LDA run on NiAs-type CrTe, under biaxial strain of +2.4% in the (11-20) plane, other dimensions fixed finished: magnetic moment = 1.86 μB/atom; vs observed: unstrained CrTe (NiAs-type hexagonal, P63/mmc): saturation moment per atom 1.15 μB (2 K, vibrating sample magnetometry)
LDA run on orthorhombic Y2In3GaAs6 in Pmm2, under 4 GPa pressure finished: calculated energy band gap = 0.00 eV